crystal & symmetry & case & experiment & theory & remark & result \\
\hline
Cd4S2SeTe & R3m & - & - & PET-OMat-S (machine-learned potential) & - & volume 29.5 Å³ per atom \\
O5PbW & Pm & - & - & MACE-MPA-0 (machine-learned potential) & - & volume 14.5 Å³ per atom \\
As2Ga2Mg & R-3m & - & - & DFT-PBE & - & energy of formation -0.33 eV per atom \\
MoS3SeTa & P-6m2 & - & - & PBE+D3(BJ) & - & density 6.700 g/cm³; mean distance to the nearest neighbour 2.455 Å; lattice constant a 3.257 Å; lattice constant c 24.40 Å; mean distance from the Ta site to its 6 nearest neighbours 2.509 Å \\
Ti4ZnGeC2 & P-6m2 & +1% biaxial strain in the (10-10) plane & - & DFT-PBE & - & lattice constant c 13.49 Å; density 5.289 g/cm³; mean distance to the nearest neighbour 2.292 Å; shortest distance from C to its first shell of neighbours 2.104 Å; longest distance from C to its first shell of neighbours 2.131 Å; strain normal to the (10-10) plane -0.477 % \\
AuCoCu2Sn4 & P2/m & -1% biaxial strain in the (001) plane & - & DFT-PBEsol & - & lattice constant a 5.124 Å; lattice constant b 4.048 Å; lattice constant c 7.172 Å; density 9.574 g/cm³; mean distance to the nearest neighbour 2.592 Å; shortest distance from Au to its first shell of neighbours 2.562 Å \\
HfZrO4 (HZO) & P-4m2 & +1.2% biaxial strain in the (001) plane & - & GW (G₀W₀@PBE) & - & computed band gap 5.58 eV \\
B2 FeRh & Pm-3m & - & volume 13.41 Å³/atom (diffraction) & DFT-PBE & - & volume 13.6 Å³ per atom \\
WSeS (tungsten sulfoselenide) & P-3m1 & -1.2% uniaxial strain along [1-100] & - & PBE+D3(BJ) & - & mean transverse strain 0.200 % \\
GeS3SeSn & Ima2 & -1.5% biaxial strain in the (001) plane & - & DFT-PBE & doubtful: the gap is so narrow that the bands may be crossed or inverted & computed smallest direct gap 0.259 eV \\
Sc2YN3 & P-3m1 & - & - & DFT-PBE & - & elastic constant C44 134.7 GPa; Poisson's ratio (Hill average) 0.199; longitudinal speed of sound in a polycrystal 8.655 km/s; transverse speed of sound in a polycrystal 5.306 km/s; elastic Debye temperature 749.7 K \\
Br6CoMnTl2 & P-3m1 & - & - & PET-OMat-S (machine-learned potential) & - & lowest optical phonon at the zone centre (negative if imaginary) -29.86 cm⁻¹ \\
InF3 (indium fluoride) & R-3c & - & volume 15.19 Å³/atom (diffraction) & PET-OMat-S (machine-learned potential) & - & volume 16.2 Å³ per atom \\
Ba2O6SnZr & P4/mmm & +3.6% biaxial strain in the (110) plane & unstrained BaZr0.5Sn0.5O3 (alloy, Pm-3m): band gap 4.2 eV (UV-vis diffuse reflectance at room temperature) & DFT-PBEsol & - & computed smallest direct gap 3.066 eV \\
Ge2S3Se5Sn2 & - & 2D sheet, -1.2% biaxial strain in its plane & - & DFT-PBEsol & doubtful & ionization potential 5.87 eV \\
Hf2ZrNbS8 & P-3m1 & -3% biaxial strain in the (0001) plane & - & PBE+D3(BJ) & - & strain normal to the (0001) plane 0.907 % \\
BaHf2O6Sr & Pmm2 & +1% biaxial strain in the (100) plane & - & DFT-PBE & - & lattice constant a 4.160 Å; lattice constant b 8.443 Å; lattice constant c 4.221 Å; density 7.593 g/cm³; strain normal to the (100) plane -0.468 % \\
AlCGaO & P3m1 & +1.2% uniaxial strain along [0001] & - & LAK & - & density of states within about 0.2 eV of the Fermi level 0.048 states/eV per atom \\
Fe3Ge8Mn & C222 & +1% uniaxial strain along [010] & - & DFT (LDA) & - & density of states within about 0.4 eV of the Fermi level 0.589 states/eV per atom; spin polarisation near the Fermi level -19.85 %; largest spin moment on one atom 1.162 μB; energy relative to the unstrained cell 1.045 meV/atom; uniaxial stress, positive in tension 2.534 GPa \\
FeNbO6Pb2 & Amm2 & - & - & rSCAN & doubtful: it includes the strain energy of another functional's geometry & energy of formation -1.99 eV per atom \\
InO8Sc3Zn2 & Cm & +0.5% biaxial strain in the (010) plane & - & MACE-MPA-0 (machine-learned potential) & - & energy relative to the unstrained cell 0.392 meV/atom; mean in-plane stress, positive in tension 0.979 GPa \\
MgZnO2 & P4mm & +0.75% uniaxial strain along [001] & - & rigid-ion Morse (force field) & - & volume 9.3 Å³ per atom \\
ZrS2 (zirconium disulfide) & - & 2D sheet, +1.5% biaxial strain in its plane & - & DFT-r2SCAN & without LO-TO splitting & top optical phonon 338 cm⁻¹ \\
1T-tantalum disulfide & - & at 8 GPa & TaS2 (2H, P63/mmc) at ambient pressure: highest zone-centre phonon 400 cm⁻¹ (Raman spectroscopy) & DFT (LDA) & without LO-TO splitting & top optical phonon 413 cm⁻¹ \\
Cu2GaO4Sc & C2/m & - & - & DFT (LDA) & - & energy of formation -2.05 eV per atom \\
Ti3MoS7Se & P3m1 & +1.2% uniaxial strain along [11-20] & - & PBE+D3(BJ) & - & energy relative to the unstrained cell 1.018 meV/atom; uniaxial stress, positive in tension 1.630 GPa \\
LaCuOS (lanthanum copper oxysulfide) & P4/nmm & - & - & MACE-MPA-0 (machine-learned potential) & - & energy of formation -2.13 eV per atom \\
Se5S & P1 & -2% uniaxial strain along [001] & - & rev-vdW-DF2 & - & volume 24.8 Å³ per atom \\
Ruddlesden-Popper Fe2O6Sr3 & - & +2.4% biaxial strain in the (110) plane & - & DFT-PBE & - & strain normal to the (110) plane -1.142 % \\
AsIn2N & P3m1 & +0.5% biaxial strain in the (0001) plane & - & PBE+D3 & - & density of states within about 0.2 eV of the Fermi level 0.202 states/eV per atom; energy relative to the unstrained cell 0.453 meV/atom; mean in-plane stress, positive in tension 0.595 GPa \\
BInP2 & R3m & - & - & MACE-MPA-0 (machine-learned potential) & - & elastic constant C44 23.89 GPa \\
BaNi2P2 & I4/mmm & -2% biaxial strain in the (001) plane & - & DFT (LDA) & - & density of states within about 0.2 eV of the Fermi level 0.759 states/eV per atom \\